Calculated properties

With DFT (r2SCAN), we obtain for Ti2TaRh3 (space group P4/mmm) a formation energy of -0.69 eV per atom. With DFT (r2SCAN), we obtain for KLaO2 (space group P63/mmc) a formation energy of -2.86 eV per atom. Experiment gives MnBr2 (hexagonal, P-3m1) a formation enthalpy of -384.9 kJ/mol (298 K). With r²SCAN+U+rVV10, we obtain for manganese dibromide (space group R-3m) a formation energy of -1.26 eV per atom. Calculations on La2Rh5ZnB2 (space group P4/mbm) with DFT (r2SCAN) yield a formation energy of -0.63 eV per atom. With DFT (r2SCAN), we obtain for BaSc2Pt2 (space group I4/mmm) a formation energy of -1.01 eV per atom. Experimentally, VSi2 (P6422) has a formation enthalpy of -112 kJ/mol, or -0.388 eV per atom (give or take 0.021, by high-temperature calorimetry). With DFT (r2SCAN), we obtain for hexagonal vanadium disilicide a formation energy of -0.47 eV per atom. Calculations on K2HfTe3O12 (space group R-3m) with DFT (r2SCAN) yield a formation energy of -1.76 eV per atom. With DFT (r2SCAN), we obtain for ScTi2Se4 (space group C2/m) a formation energy of -1.55 eV per atom.